{"compound": "Sr₆Cr₂Rh₃O₁₅", "space_group": "No. 155", "method": "PBE+U", "largest spin moment on one atom [μB]": 2.790}
{"compound": "Ca2MgHgN2I2", "space_group": "Cmm2", "method": "PET-OMat-S (machine-learned potential)", "volume [Å³ per atom]": 26.9}
{"compound": "Ru₄Ge₃C", "space_group": "No. 146", "system": "+1% uniaxial strain along [0001]", "method": "GGA-PBE", "mean transverse strain [%]": -0.219}
{"compound": "Cs2AgAsI6", "space_group": "Fm-3m", "system": "at 2 GPa", "method": "DFT-LDA", "remark": "doubtful: the gap is so narrow that the bands may be crossed or inverted", "computed smallest direct gap [eV]": 0.945}
{"compound": "MnFeCo₃Ni₃", "space_group": "No. 166", "method": "GGA-PBE", "density of states within about 0.2 eV of the Fermi level [states/eV per atom]": 1.133, "spin polarisation near the Fermi level [%]": -17.37, "largest spin moment on one atom [μB]": 2.748}
{"compound": "ordered ZnS₀.₅Se₀.₅", "space_group": "No. 216", "method": "TASK", "computed band gap [eV]": 3.18}
{"compound": "ordered Mg₀.₅Zn₀.₅O", "space_group": "No. 166", "method": "r2SCAN+D3(BJ)", "remark": "doubtful: it includes the strain energy of another functional's geometry", "formation energy [eV per atom]": -2.35}
{"compound": "TiVSi₄", "space_group": "No. 22", "method": "GGA-PBE", "volume [Å³ per atom]": 13.4}
{"compound": "Ba₂BiNbO₆", "space_group": "No. 225", "method": "GGA-PBE", "lowest optical phonon at the zone centre (negative if imaginary) [cm⁻¹]": -125.3}
{"compound": "BaZrTe₃", "space_group": "No. 194", "method": "SevenNet-0 (machine-learned potential)", "volume [Å³ per atom]": 34.4}
{"compound": "2H delafossite AgAlO₂", "system": "+1.5% biaxial strain in the (0001) plane", "expt.": "unstrained AgAlO2 (P63/mmc): volume 11.09 Å³/atom (diffraction)", "method": "SevenNet-l3i5+D3(BJ) (machine-learned potential)", "volume [Å³ per atom]": 11.4}
{"compound": "In4AlSb4As", "space_group": "Imm2", "method": "rev-vdW-DF2", "volume [Å³ per atom]": 33.9}